{"compound": "Pb2Cr3As2O2", "space_group": "I-4m2, tetragonal", "system": "-3% (001) biaxial strain, out-of-plane dimension fixed", "method": "TM", "density of states within about 0.2 eV of the Fermi level [states/eV per atom]": 0.567, "spin polarisation near the Fermi level [%]": 56.39, "largest spin moment on one atom [μB]": 3.013}
{"compound": "Cs2KTiF6", "space_group": "Fm-3m", "experiment": "volume 18.93 Å³/atom (diffraction)", "method": "PET-OMat-S (machine-learned potential)", "volume [Å³ per atom]": 19.8}
{"compound": "TlVN2", "space_group": "Fd-3m, cubic", "method": "SG4", "calculated band gap [eV]": 0.62}
{"compound": "LuNiGa5", "space_group": "P4/mmm, tetragonal", "method": "DFT-PBEsol", "bulk modulus [GPa]": 94}